DFT results

Formula, Symmetry, Theory, Result, lab value
cubic SrF2, Fm-3m, DFT-r2SCAN, shear modulus G 36 GPa; Young's modulus 92 GPa, "shear modulus = 34.91 GPa (fluorite, 295 K, Hill average of single-crystal constants, ultrasonic pulse), Young's modulus = 90 GPa"
Ba5OS4, I4, DFT-r2SCAN, V/N 31 A^3/atom, -